Simulation summary

crystal & symmetry & system & theory & V/N [Å³ per atom] & observed \\
\hline
VMnIn & I4mm & - & SCAN+rVV10 & 14.4 & - \\
SrLa2AlN & P4/mmm & - & optB86b-vdW & 26.6 & - \\
CdBr3 & C2 & - & GAM & 38.3 & - \\
Ir2Cu & I4/mmm & - & hybrid DFT (HSE06) & 13.5 & - \\
TaAu5 & C2/m & - & DFT (r2SCAN) & 17.6 & - \\
ScSeO & Cmce & - & hybrid DFT (HSE06) & 15.4 & - \\
RbPN2 & I4/mcm & - & PET-OMat-S+D3(BJ) (machine-learned potential) & 20.3 & - \\
Sr2BN2H & R-3m & - & DFT-LDA & 17.6 & - \\
Pd2Zn3 & R-3m & - & PET-MAD-S 1.6 (machine-learned potential) & 14.1 & - \\
LaAuGa6 & P4/mmm & +1% biaxial strain in the (100) plane & hybrid DFT (HSE06) & 20.1 & - \\
Y4SbP2Se & P2/m & - & MACE-MPA-0 (machine-learned potential) & 24.8 & - \\
Pb6S5 & C2/m & -1% biaxial strain parallel to (001) & DFT (r2SCAN) & 27.6 & - \\
Sr4Ga6O12Te & I-43m & - & DFT (PBEsol) & 19.2 & - \\
HfTi3P2 & I4mm & - & r²SCAN+SOC & 15.4 & - \\
Pd3In & Pm-3m & +0.75% biaxial strain parallel to (111) & DFT (r2SCAN) & 16.1 & - \\
Ni2PtAg3Bi6 & R-3 & - & HSEsol & 22.3 & - \\
Pb2Zn2S3Se & P3m1 & - & DFT (PBEsol) & 26.5 & - \\
Ta3Ru4Cu & Pmmm & +3% strain applied along the [001] axis & r²SCAN+SOC & 15.2 & - \\
Be4GeSn & R-3m & - & DFT (PBEsol) & 14.3 & - \\
HfVB4 & Pmma & 2/2 SL & PET-OMat-S (machine-learned potential) & 9.0 & - \\
chalcopyrite AgGaSe2 & - & 3 GPa & WC & 23.4 & AgGaSe2 (I-42d) at ambient pressure: volume = 24.26 Å³/atom (diffraction) \\
Zr4N4At3Br & Fmm2 & - & r²SCAN+D3(BJ) & 24.7 & - \\
SiO2 & Cc & - & non-SCC DFTB (tight binding) & 14.3 & volume = 14.65 Å³/atom (diffraction) \\
C40 VSi2 & P6222 & +2.4% uniaxial strain along [11-20] & CHGNet 0.3.0 (machine-learned potential) & 12.8 & unstrained VSi2 (P6422): volume = 12.82 Å³/atom (diffraction) \\